crystal; space group; case; method; V/N [Å^3/atom]; experimental value
zircon (ZrSiO4); -; biaxial ε∥ = -1.5%, (001) plane; rigid-ion Morse (force field); 11; unstrained ZrSiO4 (I41/amd): volume = 10.99 Å³/atom (diffraction)
hexagonal MoNbHf2N4; P-6m2, hexagonal; -; PBEsol; 11; -